Simulation summary

BaMg4Ga2Si (P4/mmm) | r2SCAN+SOC | volume: 23.9 Å³/atom
Cu2HgIn2Se3S2 (Cm) | DFT (r2SCAN) | volume: 24.0 Å³/atom
rock-salt MgSe (Fm-3m), -1.2% uniaxial strain along [001] | PET-OMat-S (machine-learned potential) | volume: 20.7 Å³/atom
Hg4Se2STe (Pm) | DFT (r2SCAN) | volume: 30.1 Å³/atom
GaAl3N4 (P3m1), +1.5% uniaxial strain along [0001] | CHGNet 0.3.0 (machine-learned potential) | volume: 10.9 Å³/atom
CdIn2SiO6 (R-3) | hybrid DFT (HSE06) | volume: 11.3 Å³/atom
germanium carbide (R-3m), -0.5% biaxial strain in the (0001) plane | PBEsol+D3(BJ) | volume: 12.0 Å³/atom
Sr2YBiO6 (C2/m) | MACE-MPA-0 (machine-learned potential) | volume: 15.5 Å³/atom
La3Y2LuSe3S3 (Cm) | BEEF-vdW | volume: 24.7 Å³/atom
Y2PBi (P4/nmm) | DFT-LDA | volume: 28.4 Å³/atom
NbCo2Cu (Fm-3m), -1.5% biaxial strain in the (001) plane | DFT-LDA | volume: 11.7 Å³/atom
Sn2Zn2S3Se (P3m1) | DFT (r2SCAN) | volume: 27.2 Å³/atom
MnNi5 (Cmmm) | MACE-MPA-0 (machine-learned potential) | volume: 11.3 Å³/atom
NaAg4Br5 (I4/mmm) | GFN1-xTB (tight binding) | volume: 24.8 Å³/atom
Al4NP2As (P-4m2) | GFN1-xTB (tight binding) | volume: 19.0 Å³/atom
Fe2BiSbO8 (Immm), +2.4% uniaxial strain along [100] | r2SCAN+rVV10 | volume: 11.5 Å³/atom
Cu2In2STe3 (C2) | optB88-vdW | volume: 29.3 Å³/atom
Zr3Cu4Ge2 (P-62m) | r2SCAN+D3(BJ) | volume: 15.5 Å³/atom
Sc2WN4 (Fddd) | DFT (r2SCAN) | volume: 12.9 Å³/atom
Sc2Zr2Ag (I4/mmm) | BEEF-vdW | volume: 22.4 Å³/atom
titanium(III) nitride | PET-MAD-S 1.6 (machine-learned potential) | volume: 9.5 Å³/atom; vs experimental value: volume 9.51 Å³/atom (diffraction)
chalcostibite copper antimony disulphide (Pnma) | DFT (r2SCAN) | volume: 21.0 Å³/atom; vs experimental value: volume 20.69 Å³/atom (diffraction)
TaSiSb (P4/nmm) | MACE-MPA-0 (machine-learned potential) | volume: 18.3 Å³/atom
YMgLa2 (Fm-3m) | DFT (r2SCAN) | volume: 33.3 Å³/atom
CuAl3P2S2 (P-4m2) | r2SCAN+D3(BJ)-ATM | volume: 19.2 Å³/atom
Y2HfN (Immm) | PET-OMat-S (machine-learned potential) | volume: 21.9 Å³/atom
Ti3Cu2 (I4/mmm), at 4 GPa | HSEsol | volume: 14.0 Å³/atom
Au2AgInSb (P3m1) | rVV10 | volume: 24.1 Å³/atom
Ag2Al2SSe3 (C2), +1.2% uniaxial strain along [100] | OFR2 | volume: 23.2 Å³/atom
magnesium carbodiimide (I-42d) | PET-OMat-S (machine-learned potential) | volume: 14.3 Å³/atom
calcium metaborate (Cccm) | hybrid DFT (HSE06) | volume: 9.7 Å³/atom; vs experimental value: CaB2O4 (Pccn): volume 10.35 Å³/atom (diffraction)
Pb2TeCl2 (C2/m) | r2SCAN+rVV10 | volume: 31.8 Å³/atom